Simulation summary

Tl2Ga2S3Te, two-dimensional (2D) nanosheet; hybrid DFT (HSE06); calculated energy gap: 1.02 eV
trigonal Se (space group P3121, #152), -1.6% biaxial strain in the (0001) plane; PBE+D3(BJ); calculated energy gap: 0.30 eV; vs experiment: unstrained Se (P3121): band gap = 1.85 eV